DFT results

## V$_2$CoNiSi$_2$ in No. 166
PBEsol+DMFT results
calculated energy gap: 0.00 eV

## RbHS in No. 160, (11$\bar{2}$0) surface plane, d$_{slab}$ = 7.7 Å
HSE12s results
calculated energy gap: 3.78 eV

## ThPtAl in P-62m, (10-10) surface, 6.2 Å film
HSE06 results
calculated energy gap: 0.00 eV

## Ag3Te2 in P-421m
HSE12 results
calculated energy gap: 0.00 eV

## HfTi$_2$Ru$_6$Fe$_3$C$_3$ in No. 12
r2SCAN results
calculated energy gap: 0.00 eV

## Ti$_3$Ge in No. 63, (001) surface plane, d$_{slab}$ = 9.1 Å
WC results
calculated energy gap: 0.00 eV

## ordered In$_{0.6}$Al$_{0.4}$P in No. 5, (100) surface plane, d$_{slab}$ = 18.1 Å
MS0 results
calculated energy gap: 0.82 eV
measured: In0.6Al0.4P (alloy, P63mc): band gap 2.23 eV (nanostructure, 300 K, photoluminescence)

## HfZr$_2$Sc$_3$CoBi$_2$ in No. 38
HSE06 results
calculated energy gap: 0.00 eV